Calculated properties

Task: estimate the PBEsol result for Ba3TiFe2O9 (P-3m1).
Answer: largest spin moment on one atom 3.217 μB

Task: estimate the PET-OMat-S+D3(BJ) (machine-learned potential) result for MoSSe (No. 6).
Answer: volume 19 Å³/atom

Q: What does vdW-DF give for the (100) surface of β-GaAlO3 (C2/m) (5.9 Å film) (remark: doubtful: it includes the strain energy of another functional's geometry)?
A: The surface energy is 0.8 J/m2.

Q: What does MEAM (force field) give for the (111) surface of Al3Co (Pm-3m) (4.3 Å film)?
A: The surface energy is 1.1 J/m2.

Task: estimate the HSE06 result for Sn4Si3Ge (Cm) (remark: doubtful: it includes the strain energy of another functional's geometry).
Answer: energy of mixing from SnGe and SnSi in the Imm2 structure 4.148 meV/atom

Q: What does optB88-vdW give for a neutral In vacancy in In2Ga2P3Sb (Cmm2) (32-atom cell, from the pure elements) (remark: doubtful: it includes the strain energy of another functional's geometry)?
A: The formation energy is 1.7 eV.

Q: What does vdW-DF give for a CN2Ta2W(010) slab (No. 38) (t_film = 5.8 Å)?
A: The density of states within about 0.2 eV of the Fermi level is 0.517 states/eV per atom.

Q: What does HSE06@PBE give for a wurtzite gallium phosphide(11-20) slab (t_film = 7.8 Å)?
A: The ionization potential is 6.0 eV.
Measurements on GaP (F-43m) find an ionisation energy of 6.01 eV.

Task: estimate the PBEsol result for CrMo2N3 (No. 187).
Answer: bulk modulus 374 GPa

Q: What does r2SCAN+rVV10 give for a neutral S monovacancy (VS) in MoS2TaTe2 (No. 187) (periodic cell with 24 atoms) (remark: doubtful)?
A: The density of states within about 0.4 eV of the Fermi level is 0.336 states/eV per atom.

Q: What does PBE give for a neutral Sb-on-Ga antisite (SbGa) in Al2GaInSb4 (No. 6) (32-atom simulation cell, with respect to the elemental phases) (remark: doubtful: it includes the strain energy of another functional's geometry)?
A: The formation energy is 1.8 eV.

Task: estimate the r2SCAN+rVV10 result for a TiSi2-type titanium digermanide(010) slab (t_film = 10.7 Å).
Answer: work function 4.7 eV

Task: estimate the r2SCAN result for a substitutional Ga impurity at the Mg site (GaMg) in Be3MgO4 (No. 121) (1-in-8 replacement).
Answer: substitution energy 4.9 eV

Q: What does MACE-MPA-0 (machine-learned potential) give for CsI3 (Pnma)?
A: The volume is 54 Å³/atom.
In the lab, it shows a volume of 47.45 Å³/atom (diffraction).

Q: What does PET-MAD-S 1.6 (machine-learned potential) give for InAlN2 (I-42d)?
A: The formation energy is -0.9 eV/atom.

Task: estimate the PBE+D3(BJ) result for a neutral N interstitial (N(i)) in AlN (aluminum nitride) (Al-rich environment, 36 atoms per supercell) (remark: doubtful: it includes the strain energy of another functional's geometry).
Answer: formation energy 7.5 eV